Computed values

GeSi3C3Sn (space group Pm) was studied in DFT (r2SCAN), where its theoretical bandgap energy equals 0.00 eV.
Within HSE06@PBE, ordered MoS0.25Se0.25Te1.5 (space group Pm) is found to have a theoretical bandgap energy of 0.91 eV.
Within HSE03, a sheet of Sc2Se2Te (-1.5% biaxial strain in its plane) is found to have a theoretical bandgap energy of 0.87 eV.
Experiment gives BiTaO4 (phase not stated) a band gap of 2.7 eV. Within PBEsol0, BiTaO4 (space group I41/a) is found to have a theoretical bandgap energy of 5.11 eV.
Within DFT (r2SCAN), a nanosheet of PbPSe3 is found to have a theoretical bandgap energy of 1.91 eV.
Within vdW-DF-cx, HgPSe3 (space group C2/m) is found to have a theoretical bandgap energy of 0.22 eV.
Within LDA (VWN), a nanosheet of ordered InTe0.5Se0.5 (uniaxially strained in-plane by -2%, normal to a shortest lattice vector) is found to have a theoretical bandgap energy of 0.93 eV.
Within optB88-vdW, CuCd (space group Pm-3m) (under biaxial strain of +1.5% in the (001) plane, other dimensions fixed) is found to have a theoretical bandgap energy of 0.00 eV.
Ga5AlN6 (space group Cm) (at 5 gigapascals) was studied in HSE06@PBE, where its theoretical bandgap energy equals 3.52 eV.
Within HSEsol, Ca2HfRuO6 (space group P4/mmm) is found to have a theoretical bandgap energy of 0.00 eV.
Li2TaSbO6 (space group R3) was studied in DFT-LDA, where its theoretical bandgap energy equals 3.07 eV.
Within AM05, TaWMoRu (space group F-43m) ((001) plane strained biaxially by +2%) is found to have a theoretical bandgap energy of 0.00 eV.
Within HSE06@PBE, cubic KBH4 (space group F-43m) (+2% uniaxial deformation along [110]) is found to have a theoretical bandgap energy of 7.42 eV.
MoGeSi (space group Pmc21) was studied in DFT (PBEsol), where its theoretical bandgap energy equals 0.00 eV.
Within rev-vdW-DF2, Sb2I2F11 (space group C2) is found to have a theoretical bandgap energy of 0.00 eV.
Na2MgSn (space group P63/mmc) (-1% uniaxial deformation along [0001]) was studied in WC (remark: doubtful: so small a gap may close between the k-points), where its theoretical bandgap energy equals 0.08 eV.
rhombohedral KNbO3 (space group R3m) ((0001) plane strained biaxially by -1%) was studied in DFT (PBE), where its theoretical bandgap energy equals 2.52 eV.
Experiment gives YTaO4 (C2/c) a band gap of 5.0 eV (transmittance). Within PBE0@PBE, M-type YTaO4 is found to have a theoretical bandgap energy of 6.70 eV.
Zn2SiGeN4 (space group Pc) (+2% biaxial strain in the (001) plane) was studied in DFT-LDA, where its theoretical bandgap energy equals 2.63 eV.
Within HSE03, In4AlGaN6 (space group Cm) is found to have a theoretical bandgap energy of 1.32 eV.
Within GW (G₀W₀@PBE), Mg2SO (space group P4/mmm) is found to have a theoretical bandgap energy of 4.70 eV.
Within PBE+D3(BJ), ordered AlTe0.25Se0.25S0.5 (space group P3m1) (P3m1 atomic arrangement with 12% mixed pairs) is found to have a theoretical bandgap energy of 0.37 eV.
LaScNb2O8 (space group I-4) was studied in AM05, where its theoretical bandgap energy equals 3.37 eV.
Within TPSS, Fe3N (space group P6322) (+2% biaxial strain in the (11-20) plane) is found to have a theoretical bandgap energy of 0.00 eV.